Computed values

LDA gives the cubic Ir1 Si1 (001) surface [P2_13, #198] (7.1 Å thin film) a vacuum work function of 4.92 eV. As measured, Ir1 Si1 (Pnma) has a work function of 5.08 eV (photoemission in UHV). SevenNet-l3i5 (machine-learned potential) predicts that the neutral point defect V_Pb (site 1 of 2) in orthorhombic O2 Pb1 Sn1 [Pmm2, #25] (pure-element reservoirs, 24-atom supercell) (remark: doubtful: it includes the strain energy of another functional's geometry) has an energy of formation of 2.01 eV. r²SCAN gives Ge substituting for Si (5-fold site) in LaIrSi3 [I4mm] (1 in 15) a cell parameter a of 4.296 Å, a cell parameter along the c axis of 9.897 Å, an average distance from the dopant site to its 5 nearest neighbors of 2.638 Å and a ΔV_atom/V_atom of 0.671 %. r2SCAN+D3(BJ)-ATM gives the neutral point defect Au_i in rhombohedral Au4 Th3 [R-3, #148] (supercell size: 28 atoms) a near-Fermi-level density of states (DOS, window half-width ≈ 0.4 eV) of 0.765 states/eV per atom.